Computed values

MoPt2Al [P4/mmm] | r2SCAN (remark: without LO-TO splitting) | highest optical phonon frequency at Γ 334 1/cm
YGaAl2N4 [Pmm2], +3.6% uniaxial strain along [010] | HSE06 | atomic volume 12.3 Å3/atom
LaYNb$_{4}$Ru$_{6}$ [I4/mmm] | LDA (VWN) (remark: doubtful: it includes the strain energy of another functional's geometry) | E$_{mix}$ (ref. YNb$_{2}$Ru$_{3}$ and LaNb$_{2}$Ru$_{3}$, both P4/mmm) 16.48 meV per atom
CrB-type TaB | BEEF-vdW | atomic volume 11.4 Å3/atom; vs experiment: volume 11.21 Å³/atom (diffraction)
Ti$_{2}$Sn$_{3}$S$_{7}$Se$_{3}$ [P3m1], uniaxial [11-20] strain of -1.5% | HSE06+D3(BJ) | atomic volume 21.0 Å3/atom
Ag$_{2}$CaSnS$_{4}$ [I-42m] | LAK | theoretical energy gap 1.66 eV
K$_{2}$YO$_{6}$I [Fm-3m], (001) in-plane biaxial strain of +1% | r2SCAN+rVV10 | strain energy per atom 2.216 meV per atom | mean in-plane normal stress in the tension-positive convention 3.052 GPa
Pt$_{2}$Rh [I4/mmm] | r2SCAN | D(E) averaged from about 0.2 eV below to about 0.2 eV above E$_{F}$ 1.847 states/eV per atom | average band velocity magnitude at E$_{F}$ 3.713 10⁵ m/s | free-carrier plasma energy averaged over all directions 8.071 eV | ω$_{p}$ (basal plane) 8.140 eV | c-axis unscreened plasma energy 7.931 eV | orientationally averaged ρλ figure of merit 3.560 10⁻¹⁶ Ω m²
CuInSnTe$_{3}$Se [P1] | HSE06 | E$_{form}$ -0.36 eV atom⁻¹
Ca$_{2}$CuO$_{3}$ [Immm], uniaxial [001] strain of +0.5% | PBEsol | D(E) averaged from about 0.2 eV below to about 0.2 eV above E$_{F}$ 0.118 states/eV per atom | strain energy per atom 0.196 meV per atom | σ (uniaxial, tension positive) 1.071 GPa
ZnSnSSe [P2/m] | HSE06 | theoretical energy gap 0.00 eV
LaZrCo2Ge2 [P-3m1] | MACE-MPA-0 (machine-learned potential) | atomic volume 18.6 Å3/atom
Ba$_{6}$MgZnS$_{8}$ [R32] | PBEsol | hole effective mass m$_{h}$* harmonically averaged over directions 0.657 m_0 | polycrystalline shear modulus in the Voigt-Reuss-Hill approximation 24.01 GPa | modulus of elasticity (Hill average) 61.07 GPa | elastic stiffness c11 86.17 GPa | elastic stiffness c12 29.33 GPa
Be2SnGeP4 [I-4] | WC (remark: doubtful: it includes the strain energy of another functional's geometry) | E$_{form}$ -0.25 eV atom⁻¹
BaZnBiF [P4/nmm] | r2SCAN+D3(BJ) | E$_{form}$ -1.91 eV atom⁻¹
Re$_{4}$CoNiSn$_{6}$ [Immm] | LDA (remark: doubtful: it includes the strain energy of another functional's geometry) | E$_{form}$ 0.18 eV atom⁻¹
Sr$_{2}$YAgSe$_{4}$ [P2/m] | HSE06 | theoretical energy gap 1.65 eV
Ga3AlP3Sb [Amm2] | MACE-MPA-0 (machine-learned potential) | min. optical phonon freq. at Γ (imag. as negative) 60.08 1/cm
TeSe$_{2}$ [C2/m] | optB88-vdW (remark: without LO-TO splitting) | highest optical phonon frequency at Γ 179 1/cm
La2ZnGa [Pmm2] | PBEsol | atomic volume 24.4 Å3/atom
Al$_{2}$In$_{2}$NP$_{2}$As [Pm] | SOGGA11 | atomic volume 20.6 Å3/atom
Al$_{3}$GaP$_{2}$As$_{2}$ [Amm2] | HSE06 | theoretical energy gap 1.94 eV
ScRhZn$_{4}$ [F-43m], uniaxial [001] strain of +2.4% | sX-LDA | theoretical energy gap 0.15 eV
Mg$_{2}$AsPSe$_{6}$ [R3] | r2SCAN+rVV10 | hole effective mass m$_{h}$* harmonically averaged over directions 0.908 m_0 | E$_{mix}$ (ref. MgPSe$_{3}$ and MgAsSe$_{3}$, both R-3) 3.710 meV per atom